- Zn2CdBeSe4 (space group No. 25): PBEsol cell volume per atom 22 Å³ per atom
- Pb2ZnBeP2As2 (space group No. 1): HSE06 density 6.181 g cm⁻³, average nearest-neighbor distance 2.344 Å, a 5.707 Å, b 5.709 Å, unit-cell parameter c 7.035 Å, average distance from the Pb site to its 4 nearest neighbors 2.654 Å
- Ti4S3O3 (space group C2): PBEsol (remark: doubtful: the cell and its end members may not have kept one structure) energy relative to the composition-weighted average of Ti2O3 and Ti2S3 in their Immm forms 164.0 meV/atom
- B1 calcium selenide: PBEsol compression modulus 52 GPa [observed: bulk modulus 51 GPa (equation of state)]
- ordered In0.5Al0.5Y2Zn (space group No. 166): SG4 cell volume per atom 23 Å³ per atom
- TaMo3 (space group Immm): EAM (force field) cell volume per atom 16 Å³ per atom
- Cs2Na2Cd2Te3Se (space group C2): r2SCAN average distance from the Na site to its 8 nearest neighbors 3.141 Å
- Pb2VI6 (space group No. 12): r2SCAN+rVV10 lowest optical phonon frequency at Γ (imaginary shown as negative) 14.20 1/cm
- AlCuNi2 (space group No. 139), ε_biax = -0.5% in the (001) plane: HSE06 DOS near EF (about ±0.2 eV) 0.212 states/eV per atom, mean Fermi velocity ⟨vF⟩ 10.23 10⁵ m/s, strain energy 0.218 meV/atom, mean biaxial stress (tension positive) -0.706 GPa
- HfVCN (space group No. 109): LDA (remark: doubtful: it includes the strain energy of another functional's geometry) formation energy -1.2 eV atom⁻¹
- β-gallium(II) selenide (space group No. 194), ε_biax = +2% in the (10-10) plane: rVV10 (remark: without LO-TO splitting) maximum zone-center phonon frequency (no LO-TO splitting) 283 1/cm [observed: unstrained GaSe (hexagonal layered (beta), P63/mmc): highest zone-centre phonon 306.4 cm⁻¹ (single crystal, Raman scattering)]
- ordered Mg0.5Zn0.5Se0.5S0.5 (space group No. 1): HSE06 theoretical smallest valence-to-conduction band gap at the same k-point 2.895 eV
- pilsenite (Bi4Te3) (space group No. 166): PBEsol (remark: without LO-TO splitting) maximum zone-center phonon frequency (no LO-TO splitting) 133 1/cm [observed: Bi4Te3 (R-3m): highest zone-centre phonon 132.2 cm⁻¹ (film, 50 nm, Raman)]
- Pd3Ti2 (space group No. 12): WC DOS near EF (about ±0.2 eV) 1.053 states/eV per atom
- MgSi2 (space group No. 166): HSE06 theoretical energy band gap 0.0 eV
- PtNiTe4 (space group P2/m): vdW-DF-C09 lowest optical phonon frequency at Γ (imaginary shown as negative) 77.95 1/cm